First-principles data

Calculations on WMoO6 in P4/n, no. 85 (uniaxial [100] strain of +1%) with PBEsol yield an average electron effective mass of 0.24 m0.
With MACE-MPA-0 (machine-learned potential), we obtain for Zr5Bi3Sb in P63/mcm, no. 193 a volume of 23 Å³/atom.
With PBEsol, we obtain for Hf2ZrSiO8 in Amm2, no. 38 a directionally averaged hole effective mass (harmonic mean) of 2.835 m0.
With GW (G₀W₀@PBE), we obtain for CdZn3O4 in P3m1, no. 156 a calculated min. direct gap of 0.806 eV. Experiment gives CdZn3O4 (alloy, P63mc) a band gap of 2.46 eV (film, near-band-edge luminescence).
Calculations on Sc2InAlO6 in R3 with PBE yield a calculated min. direct gap of 3.942 eV.
Calculations on TiSiO4 in F-43m, no. 216 with r2SCAN+D3(BJ)-ATM yield an average electron effective mass of 3.77 m0.
With MACE-MPA-0 (machine-learned potential), we obtain for ScCuOS in Pmm2, no. 25 a compression modulus of 93 GPa.
With r2SCAN, we obtain for GaAlNP in Pmm2, no. 25 (remark: without LO-TO splitting) a maximum zone-center phonon frequency (no LO-TO splitting) of 579 cm^-1.
Calculations on orthorhombic MgGeN2 in Pna21, no. 33 (uniaxial [001] strain of +0.75%) with LDA yield a calculated min. direct gap of 2.902 eV. When MgGeN2 (Pna21) is measured, the band gap is 4.28 eV (film, optical transmittance).
With PBE, we obtain for α-LiAlO2 (uniaxial [1-100] strain of +2.4%) a lowest q = 0 optical phonon frequency ν_opt (minus sign if imaginary) of 198.9 cm^-1.
With PBEsol, we obtain for CuAl3 in R-3m, no. 166 (remark: doubtful) an average vF of 10.16 10⁵ m/s.
With r2SCAN+D3(BJ), we obtain for AlF3 in Pm-3m, no. 221 a volume of 12 Å³/atom. In the lab, AlF3 (R-3c) shows a volume of 10.90 Å³/atom (diffraction).
Calculations on an atomically thin sheet of Al4TeSe2S (uniaxial strain εyy = +4%, y in-plane and ⊥ shortest lattice vector) with PBEsol yield a lattice constant a of 3.735 Å, a lattice parameter b of 6.756 Å, a nearest-neighbor distance averaged over all atoms of 2.448 Å, a height difference Δz between the highest and lowest atoms of 5.030 Å, a shortest bond length from Te to its first coordination sphere of 2.626 Å and a maximum distance from Te to its first-shell neighbors of 2.661 Å.
With PBE, we obtain for TaVN2 in Imm2, no. 44 (uniaxial [010] strain of -1.5%) (remark: doubtful) a density of electronic states g(E) within roughly 0.2 eV on either side of the Fermi level of 0.103 states/eV per atom.
Calculations on In3Al2N5 in I-4m2, no. 119 with PBEsol yield a calculated bandgap of 0.5 eV. Experiment gives Al0.40In0.60N (alloy, P63mc) an optical gap of 2.3 eV (film, 298 K, apparent gap, high residual carrier concentration, optical transmittance).
With PBE+D3(BJ), we obtain for Li2PbGeTe4 in I-4 a formation energy of -0.3 eV per atom.
With PBEsol, we obtain for NaMgNdHg in F-43m, no. 216 (remark: not the ground state) a net magnetic moment μ of 1.0 μB/atom.
With PBEsol, we obtain for Mn4Fe4CO in Pmmm, no. 47 a formation energy of 0.0 eV per atom.
Calculations on Ta2NbCN2 in Pm, no. 6 (-1.5% equibiaxial strain in (100)) with PET-OMat-S (machine-learned potential) yield a strain energy of 8.914 meV/atom and an average in-plane stress (σxx + σyy)/2 (tensile > 0) of -8.444 GPa.
With PBE, we obtain for cubic perovskite RbCaCl3 a compression modulus of 24 GPa.
With Tersoff (force field), we obtain for SiGe in P3m1, no. 156 (+0.8% equibiaxial strain in (0001)) a volume of 22 Å³/atom.
Calculations on Co3Ni3Cd2N2 in Pmmm, no. 47 (uniaxial [100] strain of +1.5%) with PBEsol yield a lattice constant a of 3.787 Å, a lattice parameter b of 3.775 Å, a c of 7.665 Å, a ρ_calc of 9.179 g/cm^3, a nearest-neighbor distance averaged over all atoms of 2.052 Å and a shortest bond length from N to its first coordination sphere of 1.888 Å.
Calculations on Ga2AlAs3 in Cc, no. 9 with GFN1-xTB (tight binding) yield a compression modulus of 59 GPa.
With PBEsol, we obtain for PdNiSi2 in Pmn21 (+2.4% uniaxial strain along [010], other dimensions held) a calculated bandgap of 0.0 eV.